First-principles data

## BiSbTe3 (P2/m, no. 10)
PET-MAD-S 1.6+D3(BJ) (machine-learned potential) results
bulk modulus K: 28 GPa

## ordered In0.75Al0.125Ga0.125P0.25Sb0.75 (Imm2, no. 44)
WC results
In3GaPSb3–In3AlPSb3 mixing energy (Amm2 endmembers as reference): 0.279 meV atom⁻¹

## TiSi2TaC4 (P3m1, no. 156), neutral Ta vacancy defect (Vac_Ta), pure-element reservoirs, 32-atom supercell
SevenNet-0 (machine-learned potential) results
energy of formation: 5.73 eV

## orthorhombic germanium monoselenide, two-dimensional (2D) nanosheet, N = 4 layers
HSE06@PBE results
electron affinity: 3.52 eV
lab value: GeSe (Pnma): electron affinity 4.27 eV (ionisation energy less the band gap)